{"formula": "potassium fluorotitanate", "sg": "P-3m1", "xc": "DFT (PBE)", "bulk modulus [GPa]": 28}
{"formula": "Ba2PbAs2", "sg": "Cmc2_1", "xc": "DFT (PBEsol)", "lowest optical phonon at the zone centre (negative if imaginary) [cm⁻¹]": 39.99}
{"formula": "MgCuAs", "sg": "P4/nmm", "case": "Ni atom occupying a Cu lattice site (NiCu), 1-in-8 replacement", "xc": "DFT (PBE)", "remark": "doubtful", "density of states within about 0.4 eV of the Fermi level [states/eV per atom]": 0.169}
{"formula": "(11-20)-oriented NiPt surface", "sg": "R-3m", "case": "film 6.8 angstroms in thickness", "xc": "DFT (PBE)", "surface energy [J/m²]": 1.97}
{"formula": "wurtzite InN", "sg": "P63mc", "case": "(11-20) surface, 7.2 Å film", "xc": "DFT (PBE)", "surface energy [J/m²]": 1.25}
{"formula": "fcc platinum", "case": "neutral H in an interstitial position (H_i), 27-atom supercell", "xc": "PW91", "remark": "doubtful", "density of states within about 0.4 eV of the Fermi level [states/eV per atom]": 1.430}
{"formula": "Pt2Si", "sg": "P-62m", "case": "(10-10) surface, 11.2 Å film", "xc": "r2SCAN meta-GGA", "mean distance to the nearest neighbour [Å]": 2.405, "distance between the film's outermost nuclei [Å]": 9.560, "shortest distance between two atoms [Å]": 2.303}
{"formula": "Ag2GaAlO4", "sg": "P-3m1", "xc": "SevenNet-l3i5 (machine-learned potential)", "elastic constant C44 [GPa]": 15.86, "Poisson's ratio (Hill average)": 0.350}
{"formula": "Cs2KScH6", "sg": "Fm-3m", "xc": "DFT (PBE)", "elastic constant C44 [GPa]": 12.05}
{"formula": "Ga2AlP2Sb", "sg": "P3m1", "case": "N substituting for P (next to 1 Al and 3 Ga), 1 in 8", "xc": "DFT (PBEsol)", "lattice constant a [Å]": 3.949, "lattice constant c [Å]": 9.725, "mean distance from the doped site to its 4 nearest neighbours [Å]": 2.067, "change in volume per atom [%]": -4.309}
{"formula": "(110)-oriented chalcopyrite magnesium silicon nitride surface", "sg": "I-42d", "case": "film 9.8 angstroms in thickness", "xc": "SCAN", "remark": "doubtful: it includes the strain energy of another functional's geometry", "surface energy [J/m²]": 2.26}
{"formula": "PbGe3", "sg": "P3m1", "case": "(11-20) surface, 10.5 Å film", "xc": "DFT (PBE)", "remark": "doubtful: it includes the strain energy of another functional's geometry", "surface energy [J/m²]": 0.50}
{"formula": "Co2Ni2PtCuAl6", "sg": "Pmm2", "xc": "r2SCAN meta-GGA", "net magnetic moment [μB per atom]": 0.13}
{"formula": "(10-10)-oriented wurtzite boron nitride surface", "case": "film 8.8 angstroms in thickness", "xc": "DFT (PBEsol)", "surface energy [J/m²]": 2.29}
{"formula": "NbW2Si6", "sg": "C2/m", "xc": "rSCAN", "calculated band gap [eV]": 0.00}
{"formula": "(001)-oriented cesium monosilicide surface", "sg": "Cmcm", "case": "film 5.8 angstroms in thickness", "xc": "AM05", "remark": "doubtful: it includes the strain energy of another functional's geometry", "surface energy [J/m²]": 0.30}
{"formula": "GaAl5", "sg": "C2/m", "case": "neutral Al-on-Ga antisite (AlGa), 36-atom supercell", "xc": "DFT (PBEsol)", "density of states within about 0.4 eV of the Fermi level [states/eV per atom]": 0.405}
{"formula": "copper germanium selenide", "sg": "Cc", "case": "neutral vacant Se site (VSe) (site 3 of 3), vs. pure elements, 36 atoms/cell", "xc": "DFT (PBE)", "formation energy [eV]": 1.38}
{"formula": "SiGe", "sg": "Pmm2", "case": "neutral vacant Si site (VSi) (site 3 of 4), 24-atom supercell", "xc": "PW91", "calculated gap between filled and empty levels [eV]": 0.000}
{"formula": "Zr3Mn8Al", "sg": "P3m1", "xc": "DFT (PBE)", "volume [Å³ per atom]": 13.7}
{"formula": "AlGaZnO4", "sg": "Imma", "xc": "r2SCAN+D4", "formation energy [eV per atom]": -2.50}
{"formula": "hcp gold", "case": "neutral B in an interstitial position (B_i), vs. pure elements, 36 atoms/cell", "xc": "r2SCAN meta-GGA", "remark": "doubtful", "formation energy [eV]": 1.61}
{"formula": "(001)-oriented C54 titanium digermanide surface", "case": "film 4.4 angstroms in thickness", "xc": "DFT (PBEsol)", "work function [eV]": 3.88}
{"formula": "β-zirconium nitride iodide", "case": "nanosheet, 1 ML", "xc": "PBE+D3(BJ)", "ionization potential [eV]": 5.08}
{"formula": "(100)-oriented alpha-ThSi2-type lanthanum disilicide surface", "case": "film 8.5 angstroms in thickness", "xc": "DFT (PBE)", "calculated band gap [eV]": 0.00, "experiment": "bulk LaSi2 (I41/amd): band gap 0 eV (a metal, no gap)"}
{"formula": "(100)-oriented lanthanum copper oxyselenide surface", "sg": "P4/nmm", "case": "film 6.0 angstroms in thickness", "xc": "RPBE", "electron affinity [eV]": 1.87}
{"formula": "WMoSe3Te", "sg": "Pmn21", "case": "sheet, 2 layers", "xc": "PBE+D3(BJ)", "cleavage energy [J/m²]": 0.61}
{"formula": "Ga3AlP3As", "sg": "P3m1", "xc": "DFT (PBEsol)", "calculated widest gap near the Fermi level [eV]": 1.016, "calculated gap between filled and empty levels [eV]": 1.016}
{"formula": "(11-20)-oriented PtAu surface", "sg": "P-6m2", "case": "film 4.2 angstroms in thickness", "xc": "DFT (PBE)", "density of states within about 0.2 eV of the Fermi level [states/eV per atom]": 1.206}
{"formula": "Y3Si2F", "sg": "P-4m2", "case": "neutral vacant Y site (VY) (16-fold site), 24-atom supercell", "xc": "DFT (PBEsol)", "density of states within about 0.4 eV of the Fermi level [states/eV per atom]": 0.559}
{"formula": "wurtzite MgO", "sg": "P63mc", "case": "(10-10) surface, 5.7 Å film", "xc": "DFT (PBEsol)", "calculated band gap [eV]": 2.96, "experiment": "bulk MgO (Fm-3m): band gap 7.7 eV (direct, optical)"}
{"formula": "AuZnP3", "sg": "C2/m", "case": "Al substituting for Zn, 25% Al", "xc": "DFT (PBE)", "density of states within about 0.4 eV of the Fermi level [states/eV per atom]": 0.264}